Calculated properties

[DFT-PBEsol] CaRb2Cl2I2 in I4/mmm: wavenumber of the lowest-lying optical phonon at the Brillouin zone centre (negative if imaginary) = 30.59 cm⁻¹
[DFT (LDA)] Bi2CuTi4 in C2/c, Vac_Bi⁰, 28-atom simulation cell: DOS near EF (about ±0.4 eV) = 1.391 states/eV per atom
[DFT-HSE06] Na2FeGeS4 in I-4, neutral Ge vacancy, 32-atom cell: computed maximum gap around the Fermi energy = 1.723 eV, computed gap between the highest occupied and lowest unoccupied levels = 1.723 eV, total spin magnetic moment of the cell = 20 μB, largest local spin magnetic moment μ_spin = 3.808 μB
[DFT-PBEsol] Ag2Te2S in C2/m: DOS near EF (about ±0.2 eV) = 0.428 states/eV per atom, Hill shear modulus = 9.08 GPa, Young's modulus (Voigt–Reuss–Hill average) = 25.83 GPa, Poisson's ratio νH in the Hill approximation = 0.423, isotropic aggregate VP = 3.255 km s⁻¹, polycrystalline transverse sound velocity = 1.190 km s⁻¹
[DFT-HSE06] InCu3BaS4 in Ama2, Cd_In, 1 of 4 replaced: computed maximum gap around the Fermi energy = 1.867 eV, computed gap between the highest occupied and lowest unoccupied levels = 0.000 eV [measured: undoped InCu3BaS4 (Ama2): band gap 2.02 eV (UV-vis diffuse reflectance)]
[HSE06+D3(BJ)] tetradymite-type Bi2Te2Se in R-3m: computed maximum gap around the Fermi energy = 0.799 eV, computed gap between the highest occupied and lowest unoccupied levels = 0.799 eV [measured: band gap 0.3 eV]
[DFT-PBEsol] MgZn3S2Se2 in P3m1, Ga substituting for Zn (site 4 of 6), 1 in 18 (remark: doubtful): energy of substitution = 1.28 eV
[DFT-r2SCAN] MgNa4SiGeSe6 in P1: hole effective mass (harmonic mean over directions) = 1.156 m0, mixing enthalpy with respect to C2 Na4MgSi2Se6 and C2 Na4MgGe2Se6 = -1.644 meV per atom
[DFT-r2SCAN] CuK2P in Cmcm, Vac_K⁰, 32-atom simulation cell: total spin magnetic moment of the cell = 1 μB, largest local spin magnetic moment μ_spin = 0.054 μB
[BEEF-vdW] ZnCu6Ni in P4/mmm: DOS near EF (about ±0.4 eV) = 0.352 states/eV per atom
[DFT-r2SCAN] (001)-oriented Ni4TiP2 surface in P4_2/mnm, d_slab = 8.8 Å: surface energy per unit area = 2.10 J/m^2
[PBEsol+SOC] HoLiSe2 in R-3m: magnetic moment = 0.95 Bohr magnetons per atom
[WC] CdAuAgO4 in P-1 (remark: doubtful: it includes the strain energy of another functional's geometry): formation enthalpy = -0.43 eV per atom
[DFT-HSE06] Al3Fe4Ge in P4/mmm: largest local spin magnetic moment μ_spin = 1.175 μB
[r2SCAN+D3(BJ)] β-tellurium monoiodide in C2/m, 2D form, 1-layer-thick film: electron affinity χ = 4.75 eV
[DFT-r2SCAN] Bi3In2Ca2 in C2/m: shortest interatomic distance = 3.029 angstrom
[PBEsol+SOC] UCuGa in P63/mmc, (10-10) surface, 7.9 Å film: magnetic moment = 0.69 Bohr magnetons per atom
[DFT-r2SCAN] InCuSrS3 in P2_1/m: shortest interatomic distance = 2.338 angstrom
[DFT-PBEsol] Mg3Zn3S4Se2 in Cm, Al substituting for Zn (site 1 of 3), 11.1% Al (remark: doubtful): total spin magnetic moment of the cell = 0.254 μB, largest local spin magnetic moment μ_spin = 0.026 μB
[HLE16] H3GaNF3 in C2, Zn_Ga, 1 of 6 replaced: total spin magnetic moment of the cell = 1 μB, largest local spin magnetic moment μ_spin = 0.510 μB
[MACE-MPA-0 (machine-learned potential)] ordered Ta0.25Nb0.75Co2 in Imm2: cell volume per atom = 12.8 A^3/atom
[DFT-r2SCAN] ordered Cd0.4Zn0.6S0.6Se0.4 in R3m, Al_Cd (next to 4 S), doped with 25% aluminum: lattice parameter along the a axis = 4.010 angstrom, unit-cell edge length c = 48.94 angstrom, mean dopant–neighbour distance over the 4 closest atoms = 2.363 angstrom, relative change in volume per atom = -1.542 %
[DFT-PBEsol] InCu3Au in Imma: wavenumber of the lowest-lying optical phonon at the Brillouin zone centre (negative if imaginary) = 47.89 cm⁻¹
[DFT-PBEsol] FePdNi4 in C2/m, (100) surface, 3.8 Å film: work function = 4.56 eV